Crystal	Symmetry	Case	Functional	Result	experiment
Au	#225	-	r2SCAN meta-GGA	mean atomic volume 17.6 Å³/atom	volume = 16.96 Å³/atom (diffraction)
cubic Laves phase SrPd₂	#227	-	r2SCAN, at 300 K with vibrations	equilibrium volume at room temperature (r2SCAN + phonons) 20.48 Å³/atom	volume = 19.77 Å³/atom (diffraction)
(114) YNi₂B₂C surface	#139	no spin	r2SCAN meta-GGA	workfunction 4.03 eV	-
Sc₂MoO₆	#136	-	HSE06 hybrid DFT	mean atomic volume 11.6 Å³/atom	-
(201) Fe₅Co₄Ge surface	#12	-	r2SCAN meta-GGA	workfunction 4.28 eV	-
GeSiTe₃	#14	-	r2SCAN+D4	mean atomic volume 33.4 Å³/atom	-
Sc₆As₅Te	#12	-	r2SCAN meta-GGA	net magnetization 0.00 μB/atom	-
DyCoSn	Pnma	gap: HSE06, wavelength: 193, period: 100, width: 30, height: 150	PBEsol, with independent particles	n_film(193 nm) 1.53; k (film, λ = 193 nm) 2.16	-
Tl2HfTe3	P21/m	-	strained cells' stresses (r2SCAN+rVV10)	longitudinal elastic constant supplied to AMSET 53 GPa	-
Na₂Sn₄O₉	#165	-	r2SCAN meta-GGA	crystal density 5.97 g/cm³; decomposition energy ΔE_d (compound minus competing phases) 65 meV atom⁻¹; E_coh 4.54 eV/atom	-
Hf3GaO	Cmcm	-	r2SCAN meta-GGA	crystal density 12.71 g/cm³; decomposition energy ΔE_d (compound minus competing phases) 55 meV atom⁻¹; E_coh 6.32 eV/atom; electronic DOS g(E_F) 0.44 per eV per atom	-
Mg3Pt12Sb	P4/mmm	-	r2SCAN meta-GGA	intraband plasma energy at the r2SCAN level 4.10 eV; line resistivity at 8 nm linewidth and 300 K (square cross-section, r2SCAN) 37.4 micro-ohm cm; electrical resistivity due to phonon scattering at 77 K, calculated with Ziman's formula and the r2SCAN functional 6.75 micro-ohm cm; Drude relaxation time at room temperature 8.8 fs; phonon-limited temperature coefficient of resistivity α (r2SCAN, 300 K) 0.346 % per K; resistivity ratio of the least conductive to the most conductive direction at the r2SCAN level 2.21	-